First-principles data

Within r2SCAN, Cu3Y3O8 (space group No. 4) is found to have a bulk modulus B of 131 GPa.
Within HSE06, VLa2LiO6 (space group No. 2) (temperature: 300) is found to have a c-axis lattice thermal conductivity at room temperature from the Boltzmann transport equation with HSE06 of 2.16 W m⁻¹ K⁻¹.
Within r2SCAN, YB2C2 (space group No. 55) is found to have a crystal density of 4.25 g/cc, an energy above the convex hull of competing phases of 30 meV atom⁻¹, a cohesive energy of 6.84 eV/atom and a density of states at the Fermi level of 0.19 per eV per atom.
gallium nitride was studied in r2SCAN, where its V/N equals 11.4 Å3/atom. In the lab, it shows a volume of 11.52 Å³/atom (diffraction).
Al2CuCsTe4 (space group No. 40) was studied in DD-RSH-CAM with spin-orbit coupling, where its calculated difference between the lowest direct and fundamental band gaps (E_dir − E_g) in DD-RSH-CAM equals 0.00 eV.
Bi3LaSr3 (space group No. 9) was studied in r2SCAN's bands fitted to HSE06's (with spin-orbit coupling), where its E_CBM − E_VBM of the bands used (HSE06+SOC) equals 0.42 eV.
Within HSE06, on the structure from r2SCAN, gadolinium tungstate (space group No. 230) is found to have an electronic dielectric constant of 2.72.
The (20-21) surface of Sc3Os3Ge2Si (space group P-62m) was studied in r2SCAN, where its surface energy equals 2.26 J/m2.